Relaxed structures from a DFT study of P on O's site in SiO2 (P3221)

They can include metastable forms and reference structures, such as a clean host or a free molecule. Learned potentials proposed many of the starting structures, and made any amorphous part.

A periodic cell (O47PSi24, charge +3), relaxed in r2SCAN with forces of up to 0.34 eV/Å left:
72
Lattice="-4.9196 -8.521 0 -9.8392 0 0 0 0 -10.8317" pbc="T T T"
Si -8.51 -5.975 -10.685
Si -10.912 -2.337 -10.645
O -4.609 -1.59 -10.211
Si -6.348 -7.828 -10.047
O -5.035 -6.976 -9.983
O -9.764 -6.618 -9.975
O -12.366 -6.059 -9.969
O -7.352 -5.382 -9.673
O -2.315 -2.701 -9.742
O -6.999 -2.495 -9.735
O -9.611 -2.193 -9.744
Si -11.104 -6.445 -9.057
Si -3.756 -2.373 -9.079
Si -8.294 -2.318 -8.84
O -7.006 -8.137 -8.667
O -4.458 -3.744 -8.608
O -11.346 -7.824 -8.283
O -10.793 -5.196 -8.065
P -7.335 -5.202 -8.038
O -8.495 -3.798 -7.985
O -8.242 -1.157 -7.774
O -3.596 -1.467 -7.75
Si -5.325 -4.13 -7.303
Si -2.758 -0.189 -7.256
Si -12.308 -8.451 -7.136
Si -9.921 -4.324 -7.057
O -13.389 -7.367 -6.665
O -10.702 -3.034 -6.571
O -8.621 -7.628 -6.543
O -5.933 -2.883 -6.494
O -4.429 -4.996 -6.283
O -1.567 -0.572 -6.25
O -9.204 -5.106 -5.883
O -6.483 -0.429 -5.906
Si -3.685 -6.23 -5.536
Si -10.849 -1.854 -5.447
Si -8.634 -6.53 -5.348
Si -5.973 -1.816 -5.261
O -12.04 -5.937 -4.922
O -7.151 -6.3 -4.764
O -9.405 -1.535 -4.819
O -4.53 -1.586 -4.564
O -4.595 -6.716 -4.295
O -9.635 -6.953 -4.168
O -7 -2.374 -4.15
O -2.022 -2.271 -4.245
Si -11.131 -6.535 -3.705
Si -6.02 -6.44 -3.633
Si -8.508 -2.171 -3.626
Si -3.449 -2.13 -3.506
O -9.151 -3.593 -3.2
O -11.736 -7.887 -3.075
O -3.911 -3.525 -2.856
O -6.348 -7.757 -2.704
O -6 -5.164 -2.653
O -10.993 -5.403 -2.539
O -8.55 -1.199 -2.326
O -3.277 -1.057 -2.215
Si -9.949 -4.308 -2.019
Si -5.05 -4.119 -1.868
Si -12.55 -8.486 -1.829
Si -2.254 -0.011 -1.632
O -5.951 -2.916 -1.281
O -13.486 -7.316 -1.238
O -8.819 -5.009 -1.05
O -10.756 -3.205 -1.124
O -4.341 -4.86 -0.613
O -6.656 -0.472 -0.628
O -7.557 -7.332 -0.383
O -1.328 -0.68 -0.322
Si -6.049 -1.858 -0.073
Si -3.827 -6.263 -0.046

A periodic cell (O47PSi24, charge +5), relaxed in r2SCAN with forces of up to 0.28 eV/Å left:
72
Lattice="-4.9196 -8.521 0 -9.8392 0 0 0 0 -10.8317" pbc="T T T"
Si -1.274 -2.099 -10.784
O -7.357 -6.485 -10.254
O -4.624 -1.676 -10.166
O -4.878 -7.294 -10.083
O -9.932 -6.917 -10.098
Si -6.401 -7.732 -9.983
O -9.742 -1.892 -9.967
O -12.434 -5.961 -9.845
O -2.31 -2.733 -9.723
O -7.087 -2.2 -9.707
Si -11.122 -6.516 -9.117
Si -3.771 -2.519 -9.131
Si -8.48 -1.951 -9.015
O -1.926 -0.036 -8.669
O -4.488 -3.724 -8.309
O -11.434 -7.804 -8.214
O -10.565 -5.316 -8.124
O -8.494 -3.479 -8.075
O -8.555 -0.896 -7.83
P -7.116 -4.327 -7.467
O -3.584 -1.745 -7.529
Si -9.793 -4.303 -7.244
Si -2.603 -0.34 -7.238
Si -12.511 -8.3 -7.136
O -8.381 -7.612 -6.678
Si -4.375 -3.242 -6.724
O -6.282 -3.167 -6.557
O -13.406 -7.112 -6.547
O -10.611 -3.238 -6.463
O -8.437 -4.976 -6.411
O -1.561 -0.774 -6.12
O -6.696 -0.559 -5.994
O -3.908 -4.516 -5.92
Si -8.271 -6.51 -5.499
Si -3.473 -6.004 -5.367
Si -10.826 -2.06 -5.346
Si -6.26 -1.887 -5.288
O -4.597 -2.178 -5.159
O -6.817 -6.276 -4.917
O -11.775 -5.855 -4.918
O -9.436 -1.679 -4.671
O -9.407 -6.61 -4.417
O -2.119 -2.665 -4.365
O -4.386 -6.483 -4.13
O -7.001 -2.405 -4.018
Si -10.873 -6.433 -3.709
Si -3.532 -2.424 -3.666
Si -5.894 -6.499 -3.576
Si -8.507 -2.129 -3.416
O -11.412 -7.86 -3.166
O -6.339 -7.911 -2.877
O -4.164 -3.647 -2.892
O -9.011 -3.55 -2.904
O -3.432 -1.133 -2.7
O -10.834 -5.379 -2.492
O -6.136 -5.315 -2.504
O -8.439 -0.97 -2.324
Si -7.534 -8.471 -1.966
Si -12.326 -8.311 -1.895
Si -9.984 -4.204 -1.811
Si -5.214 -4.213 -1.758
O -8.577 -7.357 -1.496
O -13.166 -7.063 -1.336
O -10.959 -3.002 -1.25
O -6.071 -2.961 -1.2
O -6.472 -0.385 -0.709
O -9.096 -4.829 -0.603
O -4.464 -4.873 -0.477
O -1.81 -0.492 -0.426
Si -8.776 -6.363 -0.223
Si -6.068 -1.798 -0.091
Si -3.812 -6.284 -0.019

A periodic cell (O107PSi54, charge +5), relaxed in r2SCAN with forces of up to 0.13 eV/Å left:
162
Lattice="7.3794 -4.2605 -10.8317 0 8.521 -10.8317 7.3794 4.2605 10.8317" pbc="T T T"
O 8.815 5.452 -17.31
O 5.813 3.613 -16.979
Si 6.28 2.25 -16.223
Si 3.953 6.306 -16.238
Si 8.787 6.419 -16.04
O 7.721 2.496 -15.553
O 7.766 5.912 -14.909
Si 8.703 1.987 -14.372
Si 11.289 6.068 -14.347
Si 6.295 6.188 -14.333
O 8.169 0.585 -13.765
O 10.707 4.707 -13.732
O 5.654 4.855 -13.728
O 6.255 7.394 -13.268
O 8.73 3.079 -13.177
O 11.559 7.083 -13.096
Si 7.214 0.015 -12.597
Si 9.685 4.225 -12.565
Si 4.728 4.257 -12.541
O 8.781 5.466 -12.057
O 6.295 1.185 -11.961
O 3.783 5.409 -11.931
O 3.163 7.922 -11.455
O 8.164 7.959 -11.49
O 8.086 -0.608 -11.384
O 5.669 3.676 -11.35
O 10.529 3.675 -11.3
O 13.131 8.168 -11.188
Si 8.691 6.556 -10.869
Si 6.283 2.296 -10.808
Si 3.74 6.568 -10.798
Si 11.109 2.292 -10.709
O 5.223 6.847 -10.232
O 10.145 6.803 -10.21
O 7.703 2.488 -10.09
O 7.572 -2.816 -9.996
O 7.681 6.044 -9.719
O 12.577 6.013 -9.716
O 5.288 1.778 -9.582
O 2.781 6.076 -9.588
O 10.139 1.746 -9.516
Si 3.818 2.186 -9.129
Si 11.106 6.217 -9.06
Si 6.232 6.331 -9.084
Si 8.714 2.115 -8.902
Si 1.339 6.298 -8.906
O 13.036 8.935 -8.589
O 10.601 4.835 -8.426
O 5.666 4.946 -8.449
O 3.238 9.095 -8.32
O 8.23 9.143 -8.33
O 3.622 0.722 -8.071
O 8.12 0.831 -8.01
O 3.695 3.301 -8.005
O 6.312 7.397 -7.881
O 11.188 7.271 -7.832
O 8.718 3.229 -7.742
O 1.389 7.352 -7.691
P 4.916 -0.212 -7.462
Si 4.689 4.401 -7.318
Si 12.211 8.378 -7.308
Si 9.731 4.353 -7.158
Si 7.213 8.544 -7.213
Si 2.337 8.523 -7.114
O 11.214 1.186 -6.668
O 11.352 9.622 -6.682
O 6.271 9.74 -6.691
Si 7.731 0.614 -6.506
O 5.887 0.822 -6.541
O 13.706 5.334 -6.499
O 3.841 5.457 -6.502
O 8.836 5.5 -6.487
O 3.7 -0.653 -6.31
O 5.64 3.522 -6.28
O 0.91 3.631 -6.085
O 10.687 3.686 -6.031
O 8.095 7.977 -5.988
O 3.269 7.959 -5.925
O 8.16 -0.675 -5.773
Si 11.206 2.271 -5.479
Si 5.98 2.265 -5.44
O 7.63 1.886 -5.324
Si 1.368 2.328 -5.302
Si 3.786 6.569 -5.307
Si 8.7 6.633 -5.338
O 5.378 -1.868 -4.798
O 12.606 2.408 -4.721
O 2.864 2.513 -4.723
O 5.27 6.783 -4.734
O 10.154 6.97 -4.718
O 10.219 -1.79 -4.55
O 10.098 1.668 -4.42
O 10.147 10.421 -4.396
O 5.31 10.12 -4.269
O 2.8 6.018 -4.156
O 7.721 6.073 -4.169
O 12.599 6.113 -4.239
O 5.299 1.915 -4.085
Si 8.702 1.88 -3.724
Si 8.681 10.564 -3.679
Si 11.141 6.338 -3.602
Si 13.633 2.006 -3.548
Si 3.771 2.07 -3.457
Si 6.253 6.339 -3.536
O 10.547 4.922 -3.087
O 3.389 0.587 -2.985
O 8.077 0.619 -3.017
O 8.268 9.174 -2.99
O 13.184 0.6 -2.856
O 8.546 3.236 -2.905
O 5.692 4.964 -2.885
O 8.778 11.708 -2.551
O 13.635 3.139 -2.405
O 6.311 7.5 -2.406
O 3.81 3.181 -2.323
O 11.208 7.336 -2.327
Si 9.52 4.268 -2.049
Si 2.356 0.022 -1.863
Si 12.169 -0.053 -1.814
Si 7.171 0.025 -1.778
Si 7.323 8.598 -1.806
Si 4.753 4.358 -1.71
O 10.975 0.927 -1.374
O 1.478 1.282 -1.381
O 8.609 5.347 -1.276
O 6.278 1.215 -1.178
O 6.49 9.859 -1.173
O 3.787 5.471 -1.074
O 10.38 3.446 -0.938
O 5.69 3.713 -0.567
O 8.222 7.898 -0.646
Si 10.947 2.112 -0.267
Si 1.292 2.229 -0.087
Si 8.601 6.436 -0.08
Si 6.158 2.296 0.031
Si 6.305 10.798 0.103
O 12.491 2.171 0.279
O 10.105 6.448 0.584
O 2.632 2.448 0.748
O 7.617 2.518 0.702
O 5.197 6.778 0.746
Si 13.44 0.983 0.818
O 7.687 11.161 0.808
O 10.095 1.717 1.038
O 5.14 1.742 1.141
O 7.666 5.977 1.142
Si 8.674 1.95 1.752
Si 3.71 1.963 1.849
Si 6.228 6.216 1.85
O 8.149 9.143 2.444
O 5.766 4.803 2.479
O 8.952 3.142 2.883
O 3.797 3.104 2.995
O 6.369 7.295 3.046
Si 4.76 4.234 3.611
Si 7.266 8.495 3.635
Si 9.678 4.257 3.676
O 8.879 5.342 4.435
O 5.61 3.648 4.86
Si 6.205 2.242 5.382
O 7.697 2.508 5.966
O 7.728 6.076 6.65

A periodic cell (O47PSi24, charge +4, atomic moments summing to 0.6 μB), relaxed in r2SCAN with forces of up to 0.35 eV/Å left:
72
Lattice="-4.9196 -8.521 0 -9.8392 0 0 0 0 -10.8317" pbc="T T T"
Si -1.358 -1.955 -10.804
O -4.802 -7.145 -10.362
O -7.336 -6.353 -10.359
O -9.756 -1.584 -10.211
Si -6.301 -7.545 -10.094
O -4.84 -1.897 -9.968
O -7.337 -2.53 -9.858
O -9.826 -6.88 -9.787
O -12.336 -5.93 -9.72
O -2.329 -2.458 -9.636
Si -8.734 -2.237 -9.148
Si -11.148 -6.646 -8.909
Si -3.725 -2.17 -8.883
O -6.437 -8.2 -8.651
O -9.376 -3.664 -8.645
O -11.647 -8.072 -8.365
O -4.035 -3.418 -7.853
O -8.551 -1.357 -7.797
O -3.617 -0.955 -7.829
O -10.754 -5.694 -7.628
P -7.086 -4.411 -7.477
Si -10.001 -4.335 -7.333
Si -2.393 -0.036 -7.337
Si -7.653 -0.145 -7.208
O -7.976 -7.245 -6.678
O -13.499 -7.562 -6.499
O -8.467 -4.763 -6.488
Si -4.474 -3.661 -6.361
O -10.759 -3.347 -6.364
O -6.196 -3.437 -6.341
O -1.496 -0.771 -6.219
O -6.605 -0.773 -6.092
O -4.129 -5.041 -5.789
Si -8.197 -6.218 -5.487
Si -10.814 -2.042 -5.395
Si -13.427 -6.499 -5.29
Si -6.218 -2.048 -5.279
O -4.525 -2.386 -5.126
O -11.926 -6.222 -4.853
O -6.854 -5.872 -4.706
O -9.386 -1.754 -4.723
O -9.412 -6.482 -4.527
O -2.06 -2.492 -4.267
O -4.544 -6.941 -4.079
O -6.962 -2.392 -3.952
Si -10.823 -6.436 -3.713
Si -3.477 -2.436 -3.573
Si -5.98 -6.535 -3.487
Si -8.48 -2.03 -3.402
O -11.081 -7.867 -3.002
O -6.71 -7.884 -2.955
O -4.078 -3.745 -2.927
O -10.847 -5.178 -2.706
O -8.976 -3.34 -2.654
O -3.605 -1.188 -2.561
O -8.373 -0.738 -2.471
O -5.918 -5.478 -2.283
Si -7.771 -8.436 -1.899
Si -12.15 -8.289 -1.844
Si -10.089 -4.104 -1.788
Si -5.058 -4.242 -1.702
O -8.815 -7.357 -1.365
O -12.802 -6.917 -1.319
O -11.14 -2.962 -1.218
O -5.995 -3.027 -1.237
O -9.344 -4.856 -0.565
O -6.519 -0.533 -0.615
O -4.165 -4.732 -0.452
O -1.913 -0.357 -0.452
Si -8.866 -6.318 -0.107
Si -3.591 -6.181 -0.039
Si -6.182 -1.986 -0.02

A periodic cell (O107PSi54, charge +4, atomic moments summing to 0.6 μB), relaxed in r2SCAN with forces of up to 0.16 eV/Å left:
162
Lattice="7.3794 -4.2605 -10.8317 0 8.521 -10.8317 7.3794 4.2605 10.8317" pbc="T T T"
O 8.759 5.373 -17.302
O 5.785 3.538 -17.031
Si 6.256 2.197 -16.246
Si 8.774 6.349 -16.037
O 7.691 2.484 -15.579
O 10.217 6.604 -15.403
O 7.716 5.897 -14.919
Si 8.682 1.944 -14.422
Si 6.239 6.207 -14.365
Si 11.293 6.042 -14.332
O 8.131 0.558 -13.804
O 5.599 4.876 -13.762
O 10.75 4.69 -13.669
O 6.221 7.415 -13.299
O 8.753 3.054 -13.245
O 11.469 7.134 -13.129
Si 7.149 0.011 -12.648
Si 9.654 4.202 -12.576
Si 4.699 4.255 -12.565
O 6.223 1.189 -12.055
O 8.715 5.425 -12.09
O 3.759 5.414 -11.957
O 8.109 7.904 -11.486
O 8 -0.612 -11.418
O 5.669 3.675 -11.4
O 3.108 7.908 -11.448
O 10.437 3.652 -11.274
O 13.061 8.187 -11.221
Si 8.609 6.491 -10.878
Si 6.126 2.236 -10.837
Si 3.69 6.548 -10.805
Si 13.61 6.542 -10.811
Si 11.032 2.267 -10.707
O 10.063 6.714 -10.214
O 5.16 6.829 -10.206
O 7.522 -2.848 -10.075
O 7.526 2.335 -10.046
O 5.031 1.691 -9.761
O 12.524 6.006 -9.779
O 7.596 5.967 -9.737
O 2.717 6.042 -9.614
O 10.042 1.714 -9.541
Si 3.566 2.047 -9.207
Si 6.152 6.236 -9.077
Si 11.07 6.189 -9.079
Si 1.26 6.249 -8.968
Si 8.619 2.078 -8.913
O 13.039 8.904 -8.604
O 5.563 4.829 -8.521
O 10.642 4.808 -8.387
O 8.101 8.994 -8.423
O 3.135 9.076 -8.371
O 8.164 0.817 -7.927
O 3.688 3.05 -7.945
O 11.146 7.284 -7.89
O 8.643 3.274 -7.839
O 1.276 7.329 -7.77
O 6.244 7.256 -7.827
P 5.17 -0.343 -7.435
Si 4.644 4.217 -7.366
Si 12.187 8.362 -7.333
Si 9.685 4.323 -7.183
Si 2.258 8.461 -7.168
Si 7.139 8.454 -7.231
O 11.151 1.141 -6.664
O 11.352 9.604 -6.698
O 6.219 9.669 -6.696
O 3.783 5.291 -6.566
O 3.757 -0.618 -6.507
O 13.717 5.238 -6.469
O 8.811 5.492 -6.522
Si 7.809 0.597 -6.416
O 6.052 0.731 -6.374
O 5.689 3.447 -6.321
O 0.934 3.499 -6.171
O 10.571 3.614 -6.026
O 3.214 7.823 -6.039
O 8.063 7.955 -6.004
O 8.276 -0.695 -5.725
Si 3.931 -2.124 -5.508
Si 11.174 2.231 -5.477
Si 1.384 2.203 -5.355
Si 6.035 2.218 -5.433
Si 3.737 6.436 -5.413
Si 8.669 6.609 -5.36
O 7.72 1.911 -5.258
O 5.341 -1.828 -4.829
O 12.613 2.398 -4.8
O 5.223 6.662 -4.849
O 2.859 2.455 -4.737
O 10.122 6.928 -4.734
O 10.117 10.518 -4.498
O 10.143 1.637 -4.339
O 12.569 6.082 -4.264
O 5.311 10.121 -4.255
O 2.759 5.93 -4.234
O 7.682 6.047 -4.2
O 5.332 1.961 -4.066
Si 8.72 1.883 -3.689
Si 8.67 10.621 -3.746
Si 13.618 1.992 -3.603
Si 6.199 6.336 -3.612
Si 11.12 6.32 -3.613
Si 3.789 2.068 -3.475
O 10.546 4.906 -3.072
O 3.451 0.589 -2.958
O 8.086 0.624 -2.978
O 8.254 9.236 -3.036
O 13.129 0.602 -2.902
O 8.554 3.236 -2.866
O 5.673 5.009 -2.854
O 6.212 7.602 -2.606
O 13.585 3.122 -2.458
O 3.795 3.197 -2.353
O 11.178 7.341 -2.364
Si 9.502 4.299 -2.019
Si 2.364 0.032 -1.884
Si 7.207 8.67 -1.935
Si 7.148 0.018 -1.774
Si 12.1 -0.01 -1.848
Si 4.729 4.362 -1.715
O 10.938 0.994 -1.381
O 1.502 1.314 -1.424
O 8.597 5.423 -1.312
O 6.36 9.935 -1.315
O 6.277 1.212 -1.154
O 3.736 5.452 -1.074
O 10.328 3.495 -0.869
O 7.981 7.95 -0.717
O 5.664 3.706 -0.576
Si 10.875 2.138 -0.224
Si 1.238 2.238 -0.13
Si 8.517 6.545 -0.14
Si 6.116 2.293 0.049
O 12.417 2.179 0.332
O 9.994 6.84 0.463
O 5.113 6.774 0.745
O 7.636 11.092 0.709
Si 13.384 0.977 0.8
O 2.543 2.488 0.751
O 7.533 2.522 0.794
O 9.995 1.671 1.034
O 5.041 1.729 1.104
O 7.593 5.991 1.065
Si 8.592 1.87 1.807
Si 3.622 1.952 1.827
Si 6.173 6.193 1.81
O 10.321 4.911 2.219
O 5.681 4.78 2.431
O 8.082 9.101 2.405
O 3.732 3.065 2.994
O 6.322 7.245 3.027
O 8.857 2.89 3.072
Si 9.616 4.214 3.469
Si 4.703 4.204 3.583
Si 7.258 8.412 3.616
O 8.89 5.163 4.489
O 5.564 3.604 4.815
Si 6.175 2.212 5.351
O 7.648 2.528 5.929
O 7.716 6.052 6.626
O 8.775 3.234 8.222

A periodic cell (O47PSi24, charge +4, net moment 1 μB), relaxed in HSE06 with forces of up to 0.14 eV/Å left:
72
Lattice="-4.9196 -8.521 0 -9.8392 0 0 0 0 -10.8317" pbc="T T T"
Si -1.362 -1.955 -10.796
O -4.811 -7.145 -10.37
O -7.342 -6.365 -10.356
O -9.771 -1.575 -10.195
Si -6.303 -7.55 -10.092
O -4.86 -1.914 -9.951
O -7.356 -2.529 -9.875
O -9.84 -6.872 -9.803
O -12.355 -5.937 -9.71
O -2.345 -2.459 -9.643
Si -8.735 -2.222 -9.145
Si -11.15 -6.634 -8.912
Si -3.732 -2.164 -8.88
O -6.43 -8.182 -8.64
O -9.369 -3.645 -8.635
O -11.629 -8.056 -8.349
O -4.033 -3.402 -7.838
O -8.538 -1.335 -7.809
O -3.617 -0.937 -7.849
O -10.749 -5.676 -7.642
P -7.086 -4.436 -7.48
Si -9.989 -4.329 -7.335
Si -2.391 -0.04 -7.339
Si -7.639 -0.138 -7.205
O -7.971 -7.262 -6.658
O -13.483 -7.563 -6.486
O -8.456 -4.778 -6.498
Si -4.485 -3.66 -6.357
O -6.206 -3.451 -6.352
O -10.742 -3.36 -6.349
O -1.496 -0.791 -6.236
O -6.596 -0.791 -6.104
O -4.136 -5.047 -5.803
Si -8.202 -6.226 -5.483
Si -10.815 -2.049 -5.397
Si -13.433 -6.497 -5.284
Si -6.225 -2.064 -5.289
O -4.537 -2.392 -5.128
O -11.943 -6.209 -4.83
O -6.872 -5.872 -4.691
O -9.402 -1.747 -4.71
O -9.428 -6.474 -4.539
O -2.075 -2.493 -4.284
O -4.558 -6.94 -4.085
O -6.976 -2.396 -3.966
Si -10.827 -6.424 -3.707
Si -3.481 -2.428 -3.579
Si -5.984 -6.529 -3.485
Si -8.484 -2.025 -3.404
O -11.075 -7.852 -2.995
O -6.699 -7.877 -2.939
O -4.072 -3.733 -2.926
O -10.838 -5.164 -2.707
O -8.971 -3.327 -2.641
O -3.595 -1.179 -2.575
O -8.362 -0.731 -2.483
O -5.912 -5.468 -2.291
Si -7.76 -8.44 -1.895
Si -12.139 -8.295 -1.846
Si -10.077 -4.1 -1.782
Si -5.046 -4.244 -1.706
O -8.807 -7.37 -1.363
O -12.795 -6.935 -1.307
O -11.126 -2.966 -1.202
O -5.987 -3.042 -1.23
O -9.326 -4.863 -0.574
O -6.505 -0.551 -0.631
O -4.155 -4.746 -0.467
O -1.916 -0.36 -0.448
Si -8.865 -6.326 -0.112
Si -3.594 -6.192 -0.04
Si -6.186 -1.999 -0.022

A periodic cell (O47PSi24, charge +4, net moment 1 μB), relaxed in DD-RSH-CAM with forces of up to 0.23 eV/Å left:
72
Lattice="-4.9196 -8.521 0 -9.8392 0 0 0 0 -10.8317" pbc="T T T"
Si -1.402 -1.972 -10.765
O -4.873 -7.147 -10.431
O -7.393 -6.44 -10.36
Si -6.331 -7.584 -10.11
O -9.865 -1.565 -10.111
O -7.444 -2.454 -9.968
O -9.915 -6.828 -9.867
O -4.961 -1.952 -9.856
O -12.43 -6.015 -9.675
O -2.443 -2.441 -9.677
Si -8.748 -2.164 -9.145
Si -11.164 -6.606 -8.919
Si -3.777 -2.136 -8.857
O -6.434 -8.153 -8.646
O -9.319 -3.568 -8.581
O -11.556 -7.995 -8.264
O -8.49 -1.25 -7.864
O -3.605 -0.877 -7.909
O -4.021 -3.313 -7.759
O -10.721 -5.604 -7.723
P -7.04 -4.505 -7.458
Si -2.369 -0.052 -7.36
Si -9.931 -4.316 -7.344
Si -7.584 -0.124 -7.189
O -7.911 -7.324 -6.591
O -8.412 -4.845 -6.552
O -13.389 -7.578 -6.416
Si -4.49 -3.666 -6.326
O -6.203 -3.514 -6.337
O -10.622 -3.404 -6.289
O -1.49 -0.892 -6.332
O -6.594 -0.881 -6.135
O -4.131 -5.062 -5.846
Si -8.22 -6.255 -5.49
Si -10.823 -2.078 -5.412
Si -13.443 -6.481 -5.268
Si -6.254 -2.133 -5.307
O -4.588 -2.446 -5.095
O -12.01 -6.151 -4.726
O -9.501 -6.431 -4.631
O -6.953 -5.892 -4.64
O -9.483 -1.722 -4.647
O -2.141 -2.506 -4.379
O -4.628 -6.906 -4.138
O -7.055 -2.43 -4.028
Si -10.826 -6.364 -3.706
Si -3.482 -2.417 -3.591
Si -6.01 -6.506 -3.48
Si -8.503 -1.991 -3.409
O -11.033 -7.765 -2.97
O -6.684 -7.823 -2.864
O -4.059 -3.682 -2.894
O -10.762 -5.11 -2.728
O -8.984 -3.226 -2.571
O -3.515 -1.169 -2.608
O -8.268 -0.688 -2.558
O -5.876 -5.42 -2.341
Si -7.742 -8.443 -1.878
Si -12.073 -8.292 -1.862
Si -10.041 -4.079 -1.76
Si -5.008 -4.252 -1.703
O -8.81 -7.419 -1.347
O -12.76 -7.006 -1.245
O -5.926 -3.083 -1.168
O -11.092 -2.999 -1.127
O -6.431 -0.604 -0.715
O -9.279 -4.899 -0.624
O -4.115 -4.819 -0.522
O -1.925 -0.385 -0.439
Si -8.884 -6.356 -0.136
Si -3.613 -6.249 -0.041
Si -6.197 -2.014 -0.024

A periodic cell (O47PSi24, charge +4, atomic moments summing to 0.6 μB), relaxed in r2SCAN with forces of up to 0.26 eV/Å left:
72
Lattice="-4.9196 -8.521 0 -9.8392 0 0 0 0 -10.8317" pbc="T T T"
Si -1.367 -1.949 -10.797
O -4.791 -7.154 -10.36
O -7.315 -6.349 -10.385
O -9.777 -1.56 -10.198
Si -6.294 -7.556 -10.109
O -4.857 -1.939 -9.96
O -7.365 -2.509 -9.897
O -9.805 -6.859 -9.786
O -12.332 -5.951 -9.716
O -2.336 -2.458 -9.634
Si -8.739 -2.217 -9.152
Si -11.131 -6.647 -8.909
Si -3.731 -2.17 -8.881
O -6.447 -8.179 -8.647
O -9.379 -3.637 -8.642
O -11.596 -8.077 -8.346
O -3.644 -0.933 -7.854
O -4.002 -3.409 -7.834
O -8.537 -1.331 -7.811
O -10.752 -5.676 -7.637
P -7.057 -4.474 -7.475
Si -9.985 -4.329 -7.336
Si -2.409 -0.036 -7.349
Si -7.633 -0.135 -7.204
O -7.981 -7.261 -6.654
O -13.474 -7.539 -6.509
O -8.44 -4.769 -6.503
Si -4.478 -3.65 -6.353
O -6.201 -3.422 -6.375
O -10.713 -3.363 -6.326
O -1.517 -0.803 -6.251
O -6.612 -0.772 -6.072
O -4.163 -5.046 -5.786
Si -8.2 -6.217 -5.482
Si -10.815 -2.041 -5.393
Si -13.436 -6.489 -5.289
Si -6.233 -2.063 -5.282
O -4.538 -2.389 -5.125
O -11.949 -6.182 -4.824
O -6.868 -5.873 -4.686
O -9.407 -1.703 -4.706
O -9.431 -6.452 -4.54
O -2.076 -2.496 -4.279
O -4.557 -6.966 -4.092
O -6.987 -2.423 -3.964
Si -10.83 -6.423 -3.709
Si -3.481 -2.44 -3.561
Si -5.983 -6.551 -3.486
Si -8.492 -2.026 -3.404
O -11.078 -7.867 -3.022
O -6.714 -7.899 -2.949
O -4.077 -3.758 -2.931
O -10.85 -5.193 -2.672
O -9.009 -3.333 -2.668
O -3.607 -1.201 -2.54
O -8.354 -0.753 -2.455
O -5.91 -5.499 -2.278
Si -7.782 -8.438 -1.894
Si -12.129 -8.294 -1.852
Si -10.094 -4.101 -1.778
Si -5.054 -4.258 -1.703
O -8.823 -7.35 -1.373
O -12.796 -6.932 -1.321
O -11.147 -2.965 -1.204
O -5.992 -3.042 -1.244
O -9.32 -4.836 -0.562
O -6.468 -0.53 -0.636
O -4.158 -4.744 -0.455
O -1.928 -0.345 -0.44
Si -8.851 -6.304 -0.114
Si -3.584 -6.193 -0.041
Si -6.183 -1.992 -0.034
